{"compound": "V2NiRh", "space_group": "Cmcm", "system": "+3% uniaxial strain along [100]", "method": "HSE06 hybrid DFT", "calculated energy gap [eV]": 0.00}
{"compound": "V7Ag", "space_group": "I4/mmm, tetragonal", "method": "r2SCAN meta-GGA", "remark": "doubtful: the average over energy may be far from the value at the Fermi level itself, and can even change the other way", "electronic density of states near the Fermi level (within about 0.2 eV) [states/eV per atom]": 1.013}
{"compound": "Li2CdSiS2Se2", "space_group": "Fmm2, orthorhombic", "method": "DFT (PBEsol)", "ΔEf [eV per atom]": -0.89}
{"compound": "wurtzite HgSe", "space_group": "P63mc", "measured": "HgSe (F-43m): volume = 27.98 Å³/atom (diffraction)", "method": "HSE03", "V/N [Å^3/atom]": 29.8}
{"compound": "Mg2RhAl3", "space_group": "R-3m, rhombohedral", "system": "P = 15 GPa", "method": "r2SCAN meta-GGA", "V/N [Å^3/atom]": 14.8}
{"compound": "NbPd2", "space_group": "Immm, orthorhombic", "system": "P = 3 GPa", "method": "DFT-LDA", "calculated energy gap [eV]": 0.00}
{"compound": "YAlGeO5", "space_group": "Pbam, orthorhombic", "method": "DFT (PBEsol)", "calculated energy gap [eV]": 4.03}
{"compound": "Zn6MnO8", "space_group": "Fm-3m, cubic", "method": "HSE06 hybrid DFT", "calculated energy gap [eV]": 3.19}
{"compound": "InAl5P5Sb", "space_group": "Cm", "method": "AM05", "remark": "doubtful: it includes the strain energy of another functional's geometry", "ΔEf [eV per atom]": -0.37}
{"compound": "AgInZnSiTe4", "space_group": "I-4, tetragonal", "method": "DFT (PBEsol)", "lowest optical phonon frequency at Γ (imaginary shown as negative) [cm^-1]": 23.55}
{"compound": "Au4Cu3In", "space_group": "I4/mmm, tetragonal", "method": "HSE06 hybrid DFT", "remark": "doubtful: it includes the strain energy of another functional's geometry", "ΔEf [eV per atom]": -0.12}
{"compound": "Ti4Rh4Sb3As", "space_group": "P-43m, cubic", "method": "DFT (PBEsol)", "V/N [Å^3/atom]": 18.1}
{"compound": "Sc5Pt4Hg", "space_group": "P4/mmm, tetragonal", "method": "DFT (PBEsol)", "V/N [Å^3/atom]": 18.0}
{"compound": "Al2InAs3", "space_group": "Cmc21", "system": "+1.5% uniaxial strain along [001], other dimensions held", "method": "r2SCAN meta-GGA", "ΔE vs. the undeformed cell [meV/atom]": 2.462, "uniaxial tensile stress (negative in compression) [GPa]": 2.119}
{"compound": "NbCrMo2C2N2", "space_group": "P-3m1, trigonal", "system": "[11-20] axis strained by +3%, remaining dimensions unchanged", "method": "PET-OMat-S (machine-learned potential)", "ΔE vs. the undeformed cell [meV/atom]": 14.38, "uniaxial tensile stress (negative in compression) [GPa]": 14.82}
{"compound": "Ca2LaNaSe4", "space_group": "Cmmm, orthorhombic", "method": "r2SCAN meta-GGA", "ΔEf [eV per atom]": -2.17}
{"compound": "MgAuSb", "space_group": "F-43m, cubic", "system": "-1% biaxial strain parallel to (001)", "method": "HSE06 hybrid DFT", "electronic density of states near the Fermi level (within about 0.2 eV) [states/eV per atom]": 0.096, "ΔE vs. the undeformed cell [meV/atom]": 1.138, "mean biaxial stress (tension positive) [GPa]": -0.804}
{"compound": "MgCdPb2O4", "space_group": "Pmm2", "method": "rev-vdW-DF2", "ΔEf [eV per atom]": -1.41}
{"compound": "Cu2PbTe3", "space_group": "Imm2, orthorhombic", "method": "PET-OMat-S (machine-learned potential)", "lowest optical phonon frequency at Γ (imaginary shown as negative) [cm^-1]": 30.05}
{"compound": "CrPd2Au6", "space_group": "C2/m, monoclinic", "method": "MACE-MPA-0 (machine-learned potential)", "ΔEf [eV per atom]": -0.04}
{"compound": "SrO2", "space_group": "Pnma, orthorhombic", "system": "+0.8% biaxial strain parallel to (001)", "method": "TPSSh", "calculated energy gap [eV]": 4.06}
{"compound": "Nb2NiAs", "space_group": "P21/m, monoclinic", "method": "HISS", "V/N [Å^3/atom]": 15.0}
{"compound": "Zr2MoGe2", "space_group": "P4/mbm, tetragonal", "method": "HSE06 hybrid DFT", "V/N [Å^3/atom]": 17.7}
{"compound": "Hf2V3Rh", "space_group": "R-3m", "system": "+1% biaxial strain in the (0001) plane", "method": "HSE06 hybrid DFT", "V/N [Å^3/atom]": 16.2}
{"compound": "Hf5Se4", "space_group": "I4/m, tetragonal", "method": "r2SCAN meta-GGA", "ΔEf [eV per atom]": -1.06}
{"compound": "NbRu3", "space_group": "I4/mmm", "measured": "NbRu3 (phase not stated): band gap = 0 eV (a metal, no gap)", "method": "DFT-LDA", "calculated energy gap [eV]": 0.00}
{"compound": "Ba2MnNbO6", "space_group": "Fm-3m", "system": "spins ferromagnetic", "method": "DFT (PBEsol)", "electronic density of states near the Fermi level (within about 0.4 eV) [states/eV per atom]": 0.226, "spin polarization near the Fermi level [%]": 51.87, "largest local magnetic moment (spin contribution) [μB]": 3.519}
{"compound": "V2MnGa", "space_group": "Ama2, orthorhombic", "method": "MACE-MPA-0 (machine-learned potential)", "remark": "without LO-TO splitting", "highest-frequency Γ mode without LO–TO splitting [cm^-1]": 201}
{"compound": "TiMo3S2Te6", "space_group": "P3m1, trigonal", "method": "MS-PBEl", "calculated energy gap [eV]": 0.00}
{"compound": "LiH3N3C3Se3Cl", "space_group": "R3m, rhombohedral", "method": "DFT-LDA", "V/N [Å^3/atom]": 16.5}
{"compound": "α-CW2", "space_group": "P-3m1, trigonal", "measured": "CW2 (hexagonal): Young's modulus = 428 GPa", "method": "DFT (PBEsol)", "electronic density of states near the Fermi level (within about 0.2 eV) [states/eV per atom]": 0.462, "average band velocity magnitude at EF [10⁵ m/s]": 6.953, "G_VRH [GPa]": 168.1, "VRH Young's modulus [GPa]": 431.8, "C11 [GPa]": 541.5, "C12 [GPa]": 163.6}
{"compound": "RuP4", "space_group": "C2221, orthorhombic", "method": "DFT (PBEsol)", "average electron effective mass [m₀]": 0.33}